Calculated properties

Task: estimate the r2SCAN+U result for VNbO₄ in C2/m (remark: without LO-TO splitting).
Answer: highest Γ-point phonon frequency 856 cm^-1

Q: What does r2SCANh give for Ca2Nb2O7 in P21 (remark: without LO-TO splitting)?
A: The highest Γ-point phonon frequency is 891 cm^-1.

Q: What does r2SCAN+U give for alpha-ferric oxide in R3̄c (remark: without LO-TO splitting)?
A: The highest Γ-point phonon frequency is 661 cm^-1.
In the lab, it shows a highest zone-centre phonon of 610 cm⁻¹ (corundum-type alpha, powder, Raman spectroscopy).

Q: What does r2SCAN give for Ga4GeSb2Se in I-42m (remark: without LO-TO splitting)?
A: The highest Γ-point phonon frequency is 265 cm^-1.